Calculated properties

With HSE12, we obtain for ordered AgAlS$_{0.5}$Se$_{1.5}$ (space group C2, #5) (+3.6% uniaxial strain along [100], other dimensions held) a calculated band gap of 2.7 eV.
With PET-OMat-S (machine-learned potential), we obtain for ordered Cd$_{0.125}$Hg$_{0.5}$Zn$_{0.375}$Te (space group R3m, #160) (remark: without LO-TO splitting) a highest-frequency Γ mode without LO–TO splitting of 171 cm^-1.
With GLLB-SC, we obtain for In2PbBr2I2 (space group C2/m) (+2.4% biaxial strain in the (100) plane, other dimensions held) a calculated minimum direct energy gap of 2.990 eV.
With HSE06, we obtain for CsClF$_{2}$ (space group C2/m, #12) a calculated band gap of 5.6 eV.
With HSE06, we obtain for Cu$_{2}$CoLa (space group R3m, #160) an E$_{f}$ of 0.2 eV atom⁻¹.
Calculations on GePb$_{3}$ (space group I-42d, #122) with LAK yield a DOS near E$_{F}$ (about ±0.2 eV) of 0.245 states/eV per atom.
Calculations on RbCl$_{2}$F (space group P4/mmm, #123) (-0.5% uniaxial strain along [100]) with vdW-DF-C09 yield an average volume per atom of 26 Å³ per atom.
With r2SCAN+SOC, we obtain for TiW$_{3}$CN$_{3}$ (space group P4mm, #99) (remark: doubtful: it includes the strain energy of another functional's geometry) an E$_{f}$ of -0.4 eV atom⁻¹.
With TM, we obtain for AlPd$_{3}$ (space group R-3m, #166) an average volume per atom of 14 Å³ per atom.
With r2SCAN, we obtain for Hf$_{2}$PbSnO$_{6}$ (space group R3m, #160) an average volume per atom of 14 Å³ per atom.
With LAK, we obtain for Rb$_{2}$GeSeTe (space group P2$_{1}$/m, #11) a calculated minimum direct energy gap of 1.293 eV.
With rVV10, we obtain for Bi4Sb2Se3 (space group P-3m1) (remark: without LO-TO splitting) a highest-frequency Γ mode without LO–TO splitting of 145 cm^-1.
With r2SCAN, we obtain for SnCdK$_{2}$S$_{4}$ (space group I-4, #82) an average volume per atom of 29 Å³ per atom.
Calculations on Mn2Pb (space group P63/mmc) with PBEsol yield a ρ$_{calc}$ of 10.73 g/cm3, a nearest-neighbor distance averaged over all atoms of 2.664 Å, an a-axis length of 4.538 Å, a c lattice constant of 5.501 Å and an average nearest-neighbor distance around Mn (CN = 11) of 2.875 Å.
Calculations on V5Ag (space group Cmmm) with PBEsol yield a lowest zone-center optical phonon frequency (negative if imaginary) of 116.6 cm^-1.
With r2SCAN, we obtain for GeSi$_{10}$C (space group P3m1, #156) (-1% biaxial strain in the (0001) plane) (remark: without LO-TO splitting) a highest-frequency Γ mode without LO–TO splitting of 737 cm^-1.
Calculations on ordered MgMnSe$_{0.5}$Te$_{1.5}$ (space group P-4m2, #115) (on the lattice of Mg2Zn2SeTe3) with r2SCAN+rVV10 yield a calculated band gap of 0.8 eV.
With r2SCAN, we obtain for Al$_{4}$Y$_{3}$Ge$_{2}$ (space group P-62m, #189) a DOS near E$_{F}$ (about ±0.2 eV) of 0.410 states/eV per atom.
With r2SCAN+D3(BJ), we obtain for Cu$_{2}$NaPSe$_{2}$S$_{2}$ (space group Fmm2, #42) a calculated band gap of 1.6 eV.
Calculations on Sc$_{4}$AsSe$_{3}$ (space group Cmmm, #65) (+3% biaxial strain in the (001) plane, other dimensions held) with HSE06 yield a calculated band gap of 0.0 eV.
Calculations on Mg$_{5}$CaP$_{4}$ (space group P-3m1, #164) with HSE06 yield a stiffness matrix element C13 of 30.66 GPa, a stiffness matrix element C33 of 107.0 GPa, a stiffness matrix element C44 of 37.68 GPa, a polycrystalline Poisson's ratio ν (Hill average) of 0.264, a longitudinal wave velocity of the polycrystalline aggregate of 6.906 km/s and a transverse acoustic velocity v$_{T}$ in polycrystalline form of 3.912 km/s.
Calculations on CaPd2Pt2Ag (space group Imm2) with PBEsol yield a lowest zone-center optical phonon frequency (negative if imaginary) of 59.78 cm^-1.
With PBEsol, we obtain for Fe$_{2}$CaSi$_{2}$ (space group I4/mmm, #139) (+2% uniaxial strain along [100]) a DOS near E$_{F}$ (about ±0.2 eV) of 0.873 states/eV per atom, a spin polarization near the Fermi level of -39.24 %, a maximum spin magnetic moment on a single atom of 0.633 Bohr magnetons, an E$_{strained}$ − E$_{unstrained}$ of 3.355 meV atom⁻¹ and a σ$_{uniaxial}$ (tensile > 0) of 3.244 GPa.
Calculations on Ir$_{3}$Ru$_{2}$NiSc$_{6}$ (space group C2/m, #12) (+1% uniaxial strain along [010]) with PBEsol yield a lowest zone-center optical phonon frequency (negative if imaginary) of 101.6 cm^-1.
With HSE06, we obtain for SnMo$_{4}$PN$_{2}$ (space group P-6m2, #187) a calculated band gap of 0.0 eV.
Calculations on CuInSe2 (space group R3m) (on the lattice of CuInS2) with TM yield a calculated band gap of 0.0 eV. Experiment gives unstrained CuInSe2 (phase not stated) a band gap of 1.04 eV (bulk material).
With LDA, we obtain for Ni4InSb (space group C2/m) (on the lattice of Ni4AgSb) a DOS near E$_{F}$ (about ±0.2 eV) of 0.631 states/eV per atom.
Calculations on NbGaO$_{4}$ (space group F-43m, #216) with BLYP yield an average volume per atom of 26 Å³ per atom. Experimentally, NbGaO4 (C2) has a volume of 12.59 Å³/atom (diffraction).
Calculations on VW$_{3}$GeSi$_{7}$ (space group P4mm, #99) with PET-MAD-S 1.6 (machine-learned potential) (remark: without LO-TO splitting) yield a highest-frequency Γ mode without LO–TO splitting of 450 cm^-1.
With MACE-MPA-0 (machine-learned potential), we obtain for Al2STeSe (space group Cc) a polycrystalline shear modulus in the Voigt-Reuss-Hill approximation of 19.42 GPa, a Hill-averaged Young's modulus of 47.85 GPa, a highest phonon frequency at q = 0 for the cell used in the calculation of 450.6 cm^-1, an energy of mixing ΔE$_{mix}$ (reference states: Al$_{2}$SSe$_{2}$ and Al$_{2}$STe$_{2}$, both in space group Imm2) of 5.999 meV atom⁻¹, a polycrystalline Poisson's ratio ν (Hill average) of 0.232 and a longitudinal wave velocity of the polycrystalline aggregate of 3.960 km/s.
Calculations on Mg$_{3}$CaO$_{2}$S$_{2}$ (space group C2, #5) with SevenNet-l3i5+D3(BJ) (machine-learned potential) (remark: without LO-TO splitting) yield a highest-frequency Γ mode without LO–TO splitting of 526 cm^-1.
With HSE06, we obtain for Ga$_{3}$PtMg$_{3}$Ge$_{2}$ (space group P-62m, #189) a DOS near E$_{F}$ (about ±0.2 eV) of 0.143 states/eV per atom.